r2SCAN run on LaRh5Sb2 [Immm, #71] finished: real part of the relative permittivity at 633 nm = -4.4, imaginary part of the dielectric function at 633 nm = 26
r2SCAN run on scandium trialuminide [R-3m, #166] finished: shear modulus G = 68.5 GPa, Young's modulus of elasticity = 164 GPa, negative ratio of transverse to axial strain = 0.20, crystallographic density D_x = 3.05 g cm⁻³, modulus of hydrostatic compression = 90.9 GPa, universal anisotropy index A^U = 0.15 [experiment: ScAl3 (L12 ordered cubic, Pm-3m): bulk modulus 91.5 GPa (298 K); ScAl3 (L1_2, Pm-3m): Young's modulus 166 GPa (298 K); ScAl3 (Pm-3m): shear modulus 68 GPa, Poisson's ratio 0.201, density 3.032 g/cm³ (X-ray density)]
r2SCAN+rVV10 shifted to the HSE06 gap run on C14H13O5P [P-1, #2] finished: long-wavelength refractive index = 1.77, ion-clamped dielectric constant = 3.12, real part of the complex refractive index at 589 nm = 1.82, long-wavelength birefringence = 0.331, birefringence at 589 nm = 0.381, Abbe value = 19
r2SCAN run on TaNiAu [C2/m] finished: second-order elastic constant C44 = 117 GPa, second-order elastic constant C55 = 92.9 GPa, second-order elastic constant C66 = 73.1 GPa, second-order elastic constant C15 = 2.8 GPa, second-order elastic constant C25 = -14.5 GPa, second-order elastic constant C35 = 30.7 GPa
r2SCAN run on LaPd2Au [Pmma, #51] finished: La 5d orbital occupancy per atom = 2.0, E_F-referenced center of mass of the occupied La 5d partial DOS = -2.95 eV, La 4f orbital occupancy per atom = 0.2, E_F-referenced center of mass of the occupied La 4f partial DOS = -2.58 eV, Pd 4d orbital occupancy per atom = 9.3, E_F-referenced center of mass of the occupied Pd 4d partial DOS = -2.98 eV
HSE06 run on ordered K2.5Na0.5OBr [Amm2, #38] finished: calculated minimum direct energy gap = 2.50 eV, calculated band gap with SOC = 2.50 eV
r2SCAN+rVV10 run on La6IrP2Se3 [C2/m] finished: second-order elastic constant C46 = -6.3 GPa
r2SCAN run on NaSi3BO8 [P-1, #2] finished: second-order elastic constant C24 = -33.7 GPa, second-order elastic constant C25 = 6.2 GPa, second-order elastic constant C26 = -12.8 GPa, second-order elastic constant C34 = -21.7 GPa, second-order elastic constant C35 = 6.5 GPa, second-order elastic constant C36 = 6.0 GPa
r2SCAN run on NiPd6Al2 [Fmmm, #69] finished: atomic volume = 14 A^3/atom
r2SCAN+U run on MnAm2SbO7 [Imma, #74] finished: Sb 5s orbital occupancy per atom = 0.7, E_F-referenced center of mass of the occupied Sb 5s partial DOS = -9.61 eV, Sb 5p orbital occupancy per atom = 1.1, E_F-referenced center of mass of the occupied Sb 5p partial DOS = -6.48 eV, O 2p orbital occupancy per atom = 4.9, E_F-referenced center of mass of the occupied O 2p partial DOS = -4.25 eV
r2SCAN run on TlAg2CaF8 [P2/m] finished: Bader volume averaged over Tl sites = 14.4 Å^3, Bader volume averaged over Ag sites = 16.3 Å^3, Bader volume averaged over Ca sites = 11.6 Å^3, Bader volume averaged over F sites = 13.2 Å^3
r2SCAN run on Li2ZnRhF8 [Cmmm] finished: a-axis hole mass m_h,a = 3.5 mₑ, hole effective mass along [010] = 7.4 mₑ, m*_h,∥c = 11 mₑ